{"formula": "VPdSi", "sg": "Pnma", "xc": "r²SCAN", "remark": "doubtful", "mean atomic volume [A^3/atom]": 13.9}
{"formula": "W2Si3", "sg": "C2/m, No. 12", "xc": "GGA-PBEsol", "mean atomic volume [A^3/atom]": 15.1}
{"formula": "Sn4SbAs2", "sg": "P1, No. 1", "xc": "HSE", "mean atomic volume [A^3/atom]": 30.2}
{"formula": "TiTaFeCo", "sg": "F-43m", "case": "-1% biaxial strain in the (001) plane", "xc": "EAM (force field)", "mean atomic volume [A^3/atom]": 13.9}
{"formula": "ZrTiMoCo", "sg": "P4mm", "xc": "PET-OMat-S (machine-learned potential)", "mean atomic volume [A^3/atom]": 16.0}
{"formula": "B2 ScAg", "sg": "Pm-3m, No. 221", "case": "ε_biax = -0.5% in the (001) plane", "xc": "GGA-PBEsol", "mean atomic volume [A^3/atom]": 19.3, "experiment": "unstrained ScAg (Pm-3m): volume 19.86 Å³/atom (diffraction)"}
{"formula": "AlNiPtRu", "sg": "F-43m, No. 216", "xc": "rVV10", "mean atomic volume [A^3/atom]": 14.1}
{"formula": "CrTi2", "sg": "I4/mmm, No. 139", "case": "ε_biax = +1.5% in the (001) plane", "xc": "LDA", "mean atomic volume [A^3/atom]": 14.2}
{"formula": "Cd2SrBr6", "sg": "C2/m, No. 12", "xc": "GGA-PBEsol", "mean atomic volume [A^3/atom]": 32.9}
{"formula": "Li2AuS2", "sg": "I4/mmm, No. 139", "xc": "r²SCAN+D3(BJ)", "mean atomic volume [A^3/atom]": 18.0}
{"formula": "aluminium tetraoxycarbide (Al4CO4)", "sg": "Cmc21, No. 36", "xc": "SCAN", "mean atomic volume [A^3/atom]": 12.3, "experiment": "volume 12.46 Å³/atom (diffraction)"}
{"formula": "NiPtRhMn", "sg": "Pmmm, No. 47", "xc": "SevenNet-0 (machine-learned potential)", "mean atomic volume [A^3/atom]": 13.3}
{"formula": "CuPS3", "sg": "C2/m, No. 12", "case": "C2/m-ordered, unlike-pair fraction 57%", "xc": "PET-MAD-S 1.6 (machine-learned potential)", "mean atomic volume [A^3/atom]": 21.0}
{"formula": "Pd2Ta", "sg": "Immm, No. 71", "xc": "HSE", "mean atomic volume [A^3/atom]": 15.5, "experiment": "volume 15.36 Å³/atom (diffraction)"}
{"formula": "Ni4Co", "sg": "I4/m, No. 87", "xc": "EAM (force field)", "mean atomic volume [A^3/atom]": 10.9}
{"formula": "SnZr4C2Sb", "sg": "P-6m2, No. 187", "case": "at 3 GPa", "xc": "MS-B86bl", "mean atomic volume [A^3/atom]": 17.6}
{"formula": "AuCeGe", "sg": "P63mc, No. 186", "xc": "GGA-PBEsol", "mean atomic volume [A^3/atom]": 21.8, "experiment": "volume 22.79 Å³/atom (diffraction)"}
{"formula": "Pt2HfSe4Te2", "sg": "Cm, No. 8", "xc": "BEEF-vdW", "mean atomic volume [A^3/atom]": 26.8}
{"formula": "PdRuAs", "sg": "F-43m, No. 216", "xc": "GGA-PBEsol", "mean atomic volume [A^3/atom]": 15.5}
{"formula": "NiFe2", "sg": "Immm, No. 71", "case": "ε_biax = +2% in the (010) plane", "xc": "MEAM (force field)", "remark": "doubtful: it relaxed to a cell whose proportions differ from the given one's by over 8%", "mean atomic volume [A^3/atom]": 11.8}
{"formula": "C2Cl6Zn", "sg": "P21/c", "case": "at 2 GPa", "xc": "LDA", "mean atomic volume [A^3/atom]": 19.8}
{"formula": "C18H12N2O2", "sg": "C2, No. 5", "case": "at 4 GPa", "xc": "PET-OMat-S+D3(BJ) (machine-learned potential)", "mean atomic volume [A^3/atom]": 8.2}
{"formula": "Cr10W", "sg": "C2/m, No. 12", "xc": "r²SCAN", "mean atomic volume [A^3/atom]": 11.8}
{"formula": "B20 RuGe", "sg": "P213", "case": "+0.75% uniaxial strain along [001]", "xc": "GGA-PBEsol", "mean atomic volume [A^3/atom]": 14.1}
{"formula": "Ca2Y2O4IBr", "sg": "P4mm", "xc": "r²SCAN", "mean atomic volume [A^3/atom]": 20.6}
{"formula": "In2Ga2Te3S", "sg": "Fmm2", "xc": "r²SCAN", "mean atomic volume [A^3/atom]": 29.4}
{"formula": "ZnNiCoO4", "sg": "Imma, No. 74", "xc": "r²SCAN", "mean atomic volume [A^3/atom]": 9.6}
{"formula": "Sn3O", "sg": "P4/mmm, No. 123", "xc": "GGA-PBEsol", "mean atomic volume [A^3/atom]": 22.2}
{"formula": "ordered Nb3In0.25Al0.75", "sg": "Pmmm, No. 47", "case": "+1.5% [010] uniaxial strain", "xc": "r²SCAN", "mean atomic volume [A^3/atom]": 17.8}
{"formula": "HfTiCN", "sg": "R3m, No. 160", "xc": "LDA", "mean atomic volume [A^3/atom]": 10.5}
{"formula": "GaPt6Ta", "sg": "P4/mmm, No. 123", "xc": "GGA-PBEsol", "mean atomic volume [A^3/atom]": 15.1}
{"formula": "B1 lanthanum monophosphide", "xc": "LDA", "mean atomic volume [A^3/atom]": 26.2, "experiment": "volume 27.18 Å³/atom (diffraction)"}